Calculated properties

| Compound | Space group | experimental value | Theory | Result |
|---|---|---|---|---|
| KPb2TiBr8 | P-1 | - | r²SCAN+U+rVV10 | mh* along b 3.4 m_e; hole effective mass at 4° from [101̄] 11 m_e; hole effective mass at 14° from [101] 28 m_e |
| SnAuHo | P6₃mc, #186 | - | r2SCAN | L* value 80; CIELAB a* (+ red, − green) -1; CIELAB yellow-blue coordinate b* 0.00; C* 1 |
| Hf12TiN7 | R-3 | - | r2SCAN | occupation n_5d per Hf atom 2.7; hafnium 5d band centre (filled states only, Fermi level at zero) -2.55 eV; occupation n_3d per Ti atom 2.5; titanium 3d band centre (filled states only, Fermi level at zero) -3.46 eV; occupation n_2p per N atom 4.1; nitrogen 2p band centre (filled states only, Fermi level at zero) -5.51 eV |
| tetragonal potassium borohydride | - | volume = 12.01 Å³/atom (diffraction) | r2SCAN | cell volume per atom 11.9 Å3/atom |
| PdSc | Cmcm, #63 | PdSc (Pm-3m): formation enthalpy = -178.6 kJ/mol (powder, direct synthesis calorimetry) | r2SCAN | E_f -0.87 eV atom⁻¹ |
| PuCo₂Cl₈ | P1̄, #2 | - | r²SCAN+U+rVV10 | Co–Cl nearest-neighbor distance 2.42 Å; Pu–Cl nearest-neighbor distance 2.61 Å |
| Ga₃ZnPt₄La₂ | P4̄m2, #115 | - | r2SCAN | La 5d partial density of states at the Fermi level per eV per La atom 1.05; La 4f partial density of states at the Fermi level per eV per La atom 0.13; Pt 5d partial density of states at the Fermi level per eV per Pt atom 0.48; Zn 3d partial density of states at the Fermi level per eV per Zn atom 0.016; Ga 4s partial density of states at the Fermi level per eV per Ga atom 0.058; Ga 4p partial density of states at the Fermi level per eV per Ga atom 0.68 |
| HgPb₄F₁₀ | R3̄m, #166 | - | r2SCAN | avg. Bader charge (Pb) 1.62 e; avg. Bader charge (Hg) 1.36 e; avg. Bader charge (F) -0.79 e |
| P₄ON₆ | Pnnm, #58 | - | r²SCAN + spin-orbit coupling | VB spin splitting 0.00 meV; valence-band linear Rashba/Dresselhaus spin-splitting coefficient 0.00 eV Å; SOC-induced conduction-band spin splitting 0.00 meV; conduction-band spin-splitting constant α 0.00 eV Å |
| C₄H₇Al₃FN₂O₁₂P₃ | P1̄, #2 | - | r²SCAN+rVV10 | avg. Bader charge (F) -0.91 e |
| Y3CoC4 | P-1 | - | r2SCAN | average volume of yttrium atoms by Bader partitioning 14.9 Å3; average volume of cobalt atoms by Bader partitioning 15.8 Å3; average volume of carbon atoms by Bader partitioning 13.8 Å3 |
| TaVAl2 | P4/mmm | - | r2SCAN | d ln M/d ln V 3.40; K 152 GPa |